DFT results

formula & symmetry & case & functional & remark & mean atomic volume [Å^3/atom] & expt. \\
\hline
CrInNa$_{2}$O$_{4}$ & C2/m, monoclinic & (001) plane strained biaxially by +0.75% & PBE & - & 11.9 & - \\
Ta$_{2}$LiKS$_{6}$ & R3, rhombohedral & - & MACE-MPA-0 (machine-learned potential) & - & 22.0 & - \\
AlGaPSb & Pmm2, orthorhombic & - & LDA & - & 23.8 & - \\
Ni$_{7}$IrSi$_{8}$ & Cm, monoclinic & - & PBEsol & - & 12.2 & - \\
Ni$_{4}$CoSi$_{10}$ & R$\bar{3}$m, rhombohedral & uniaxial strain ε = -1% along [0001] & GFN1-xTB (tight binding) & - & 14.6 & - \\
C & Fd-3m & -2% biaxial strain in the (001) plane & LDA & - & 5.4 & unstrained C (Fd-3m): volume = 5.67 Å³/atom (303 K, diffraction) \\
ordered NiGe$_{0.5}$Si$_{0.5}$ & Pmc2$_{1}$, orthorhombic & uniaxial strain ε = -0.5% along [010] & PBE & - & 13.0 & - \\
MgMnO2 & P4/mmm & - & PBEsol & not the ground state & 10.2 & - \\
NiPt$_{2}$Co & P3m1, trigonal & (0001) plane strained biaxially by -1.5% & EAM (force field) & - & 12.8 & - \\
SnGa$_{2}$CdO$_{6}$ & P$\bar{6}$m2, hexagonal & - & r2SCAN & - & 12.7 & - \\
ordered W$_{0.5}$Mo$_{0.5}$O$_{3}$ & Cmcm, orthorhombic & (001) plane strained biaxially by -4.5% & PBE & - & 13.4 & - \\
ZrO$_{2}$ & P4$_{2}$/nmc, tetragonal & - & PET-OMat-S+D3(BJ) (machine-learned potential) & - & 11.3 & volume = 11.13 Å³/atom (diffraction) \\